First-principles data

Os₂Si₃ (osmium sesquisilicide) [Pbcn, orthorhombic]
functional: SCAN
volume: 14 Å³ per atom
measured: volume 13.74 Å³/atom (diffraction)